{"compound": "O₂SSc₆Zr₃", "space_group": "C2/m, monoclinic", "method": "PET-OMAD-S (machine-learned potential)", "volume [Å³/atom]": 18}
{"compound": "C₈H₆Br₄", "space_group": "P1̄, triclinic", "system": "at 6 GPa", "method": "PET-OMAD-S+D3(BJ) (machine-learned potential)", "volume [Å³/atom]": 11, "measured": "C8H6Br4 (P-1) at ambient pressure: volume = 14.70 Å³/atom (100 K, diffraction)"}
{"compound": "Al₃As₄In₄P₃", "space_group": "R3m, rhombohedral", "system": "at 3 GPa", "method": "GFN1-xTB (tight binding)", "volume [Å³/atom]": 23}
{"compound": "C₅H₅ClIAs", "space_group": "P2₁/m, monoclinic", "method": "r2SCAN+D3(BJ)-ATM", "volume [Å³/atom]": 17}
{"compound": "GeNSr₂Zn", "space_group": "P2₁/m, monoclinic", "method": "GGA-PBEsol", "volume [Å³/atom]": 23}
{"compound": "GeNa₂SnZn₂", "space_group": "P6̄m2, hexagonal", "method": "r2SCAN+SOC", "volume [Å³/atom]": 21}
{"compound": "AsCdNaO₄", "space_group": "I4̄, tetragonal", "method": "HSE06 hybrid DFT", "volume [Å³/atom]": 17, "measured": "AsCdNaO4 (Pnma): volume = 13.66 Å³/atom (293 K, diffraction)"}
{"compound": "AlFe₄GaLa₄", "space_group": "C2, monoclinic", "method": "HSEsol", "remark": "doubtful", "volume [Å³/atom]": 23}